[r2SCAN+rVV10] RbSe2Y [#166]: mean atomic volume = 30.2 Å^3/atom
[r2SCAN meta-GGA] In2S3 (indium sulfide) [#164]: energy separation between the highest and second-highest valence bands at the VBM k-point = 0.48 eV, minimum CB to CB+1 separation ΔE_min around the CBM = 0.74 eV, minimum splitting between the top two valence bands near the VBM = 0.00 eV, r2SCAN hole effective mass averaged in the layer plane = 2.41 m0
[r2SCAN meta-GGA] LiNbO3-type magnesium metasilicate: total magnetic moment per atom = 0.00 Bohr magnetons per atom
[r2SCAN meta-GGA] NaZrRuH6 [F-43m]: formation enthalpy = -0.33 eV per atom
[anisotropic Eliashberg theory in r2SCAN] CoTe2 (cobalt ditelluride) [#164]: anisotropic Migdal–Eliashberg critical temperature Tc calculated with r²SCAN = 0.9 K
[r2SCAN meta-GGA] ScNbNi2P2 [P21/m]: total magnetic moment per atom = 0.00 Bohr magnetons per atom
[r2SCAN meta-GGA] Cs4O3Pb [#4]: r2SCAN-calculated ε_inf = 3.83
[r2SCAN meta-GGA] B4CrZr [#65]: formation enthalpy = -0.72 eV per atom
[an independent-particle absorption spectrum (r2SCAN+D4, shifted to HSE06's gap)] WO2Cl2 (tungsten dichloride dioxide) [#42]: independent-particle electronic dielectric constant = 4.47, Δn(ω→0) in the IPA = 0.278, n(0) (IPA) = 2.11, theoretical absorption onset relative to the band gap = 0.03 eV
[HSE06 hybrid DFT] BeI3Li [#12]: theoretical band-gap energy = 4.86 eV
[r2SCAN+rVV10] Br3Cl3NbRb [#146]: formation enthalpy = -1.54 eV per atom
[r2SCAN meta-GGA] Mg6N2PSb [#123]: formation energy with respect to competing phases = 15 meV atom⁻¹
[PBEsol, from the optical spectrum] AsC2Hf3 [#194], wavelength: 633, thickness: 10: Drude plasma frequency = 4.17 eV
[HSE06 hybrid DFT] AlGa4P4Sb [#8]: theoretical band-gap energy = 1.50 eV
[r2SCAN with independent particles and HSE06's gap, where absorption reaches 1 per μm] BrSSc [#131] (remark: 0.82 eV above the gap): optical absorption edge taken at α = 1 μm⁻¹ = 3.23 eV
[DFT (PBEsol)] BiPb [#123]: density = 11.36 g/cm³, electronic density of states at the Fermi level N(EF) = 0.52 per eV per atom
[optB88-vdW] ThTe3 (thorium tritelluride) [#11]: theoretical minimum vertical gap between the valence and conduction bands = 0.54 eV
[r2SCAN+rVV10] Br4ClCs [#62]: theoretical Kane energy EP of the lowest direct interband transition = 0.00 eV
[r2SCAN+rVV10] InTe (indium monotelluride) [#129]: formation enthalpy = -0.29 eV per atom; vs measured: InTe (I4/mcm): formation enthalpy = -71.2 kJ/mol (298.15 K, direct synthesis in a calorimetric bomb)
[DD-RSH-CAM with spin-orbit coupling] ordered In0.5Al0.5N [#26]: theoretical DD-RSH-CAM minimum direct gap minus fundamental gap = 0.00 eV
[r2SCAN+rVV10] PbS4Sc2 [#62], temperature: 300: max. principal κL (300 K, BTE, r2SCAN) = 1.96 W/mK, Tr(κL)/3 of the isotopically pure material at room temperature (BTE, r2SCAN functional) = 1.13 W/mK, four-phonon (4ph) share of scattering among the phonons responsible for heat transport at room temperature from the Peierls–Boltzmann equation in r2SCAN = 23 %, Λ at κ_cum/κL = 0.5 (r2SCAN phonon BTE, 300 K) = 2.0 nm, phononic thermal conductivity κph parallel to the crystallographic a axis at room temperature from the BTE at the r2SCAN level = 0.74 W/mK, κph(300 K) parallel to b from the Peierls–Boltzmann equation at the r²SCAN level = 1.96 W/mK
[r2SCAN+rVV10] InSb5 [#71]: formation enthalpy = 0.01 eV per atom
[r2SCAN, from the Fermi surface] Ir2Lu5 [#15]: average unscreened plasma frequency = 1.78 eV
[r2SCAN meta-GGA] B2Cs3O12Ta3 [#157]: maximum electromechanical coupling coefficient k_t² = 60.2 %, maximum longitudinal piezoelectric strain coefficient = 72.5 pC/N, piezoelectric coefficient e33 along the direction of its maximum = 4.54 C/m2, maximum e31,f = 4.05 C/m2, largest g33 over all crystal orientations = 150.1 mV m/N, maximum piezoelectric energy-harvesting FOM (e31,f)²/(ε_0ε_r) = 43.2 GPa
[DFT (PBEsol)] NbPb4Se2 [#156]: degree of current spin polarization (negative when minority-spin dominated) = 0.0 %, largest minus smallest principal plasma frequency = 4.82 eV
[r2SCAN meta-GGA] CaFMgO4P [#15]: electronic part of the relative permittivity (εel) = 2.62, frequency of the lowest Γ-point optical mode = 37 cm-1, wavenumber of the highest vibrational mode at the Brillouin zone center with TO–LO splitting = 1117 cm-1, lowest IR-active phonon frequency = 70 cm-1, zero-frequency birefringence = 2.27
[r2SCAN+rVV10] AgSe3Ta [#63]: total magnetic moment per atom = 0.00 Bohr magnetons per atom
[r2SCAN+rVV10] Zr2O3(CNO)2 [P-1]: mean atomic volume = 16.0 Å^3/atom
[r2SCAN+rVV10] KP2S6Sb [#19]: theoretical band-gap energy = 2.66 eV; vs measured: KP2S6Sb (P21): optical gap = 2.9 eV (give or take 0.1, at room temperature, by diffuse reflectance, on a powder)
[the Bethe-Salpeter equation (on r2SCAN's bands)] cubic BaTiO3 [Pm-3m], gap: G0W0: Bethe-Salpeter binding energy Eb of the first singlet exciton = 0.185 eV, E(first bright exciton) − E(S1) = 8 meV, energy spacing from the lowest singlet exciton (S1) to the first nondark one = 8 meV, total oscillator strength f_tot of the first bright exciton = 1.48 per nm³, polarization-maximized oscillator strength of the lowest bright excitonic transition = 1.5 per nm³
[derived from a calculation of effective masses (r2SCAN on HSE06+D3's structure, without spin-orbit coupling)] ordered TeI0.5Br0.5 [#12]: r2SCAN-calculated electron vs. hole anisotropy contrast = 22.0
[HSE06 hybrid DFT] KScSe3Zn [#11]: theoretical band-gap energy = 2.60 eV